DFT results

| compound | symmetry | case | theory | cell volume per atom [Å³ per atom] | measured |
|---|---|---|---|---|---|
| CsNaSeF6 | P312, No. 149 | +2% (0001) biaxial strain | PET-MAD-S 1.6 (machine-learned potential) | 20.5 | - |
| hexagonal MnCoGe | P6_3/mmc, No. 194 | -3% axial strain in the [11-20] direction | SevenNet-0 (machine-learned potential) | 12.3 | - |
| TlHfS2Cl | P2_1/m, No. 11 | +3% axial strain in the [010] direction | PET-OMAD-S (machine-learned potential) | 25.8 | - |
| CrHfAs2 | P-3m1 | - | HSEsol | 18.0 | - |
| Sn2Si2CGe3 | Amm2, No. 38 | 8 GPa | DFT-HSE06 | 19.7 | - |
| α-CaF2 | - | +3% (110) biaxial strain | r2SCAN+D3(BJ) | 13.7 | unstrained CaF2 (Fm-3m): volume = 13.58 Å³/atom (diffraction) |
| SrTa2O6 | P-31m, No. 162 | - | MACE-MPA-0 (machine-learned potential) | 14.9 | SrTa2O6 (Pnma): volume = 13.12 Å³/atom (diffraction) |
| In7PAs6 | R3m, No. 160 | - | DFT-r2SCAN | 28.1 | - |
| HfNi3 | Pm-3m, No. 221 | - | DFT-HSE06 | 12.6 | - |
| ordered Cd0.25Zn0.75O | P-4m2, No. 115 | - | vdW-DF2 | 14.1 | - |
| Nb3Rh | Pm-3n, No. 223 | +0.5% axial strain in the [110] direction | PET-OMat-S (machine-learned potential) | 17.3 | unstrained Nb3Rh (Pm-3n): volume = 16.73 Å³/atom (diffraction) |
| CaYAuAg | F-43m, No. 216 | - | DFT-HSE06 | 23.9 | - |
| Pt2Te | P63/mmc | - | DFT-PBEsol | 19.2 | - |
| beta-MoB | Cmcm | -0.8% biaxial strain in the (001) plane | DFT-HSE06 | 10.0 | unstrained MoB (I41/amd): volume = 10.23 Å³/atom (diffraction) |
| YC | Cmcm | - | MACE-MPA-0 (machine-learned potential) | 16.2 | - |
| YScZn2Ga2 | P-3m1, No. 164 | - | PET-OMAD-S (machine-learned potential) | 18.1 | - |
| Fe2CoPb | F-43m, No. 216 | - | DFT-HSE06 | 15.5 | - |
| SnSiC | Imm2, No. 44 | - | PET-OMat-S (machine-learned potential) | 17.5 | - |
| SiBr4 | I-42m, No. 121 | 4 GPa | DFT (LDA) | 24.7 | SiBr4 (P21/c) at ambient pressure: volume = 33.91 Å³/atom (147 K, diffraction) |
| Ca2Pd2Ag | Immm, No. 71 | - | DFT-PBEsol | 21.2 | - |
| Sn3TeS2Se3 | P3m1, No. 156 | - | rVV10 | 26.8 | - |
| CaHf2Ir2 | Fmmm | - | HSE12s | 22.0 | - |
| B-V2O5 | - | +3% (010) biaxial strain | DFT-PBEsol | 10.5 | unstrained V2O5 (Pmmn): volume = 12.65 Å³/atom (diffraction) |
| HgScOSe | C2/m, No. 12 | - | DFT (LDA) | 17.9 | - |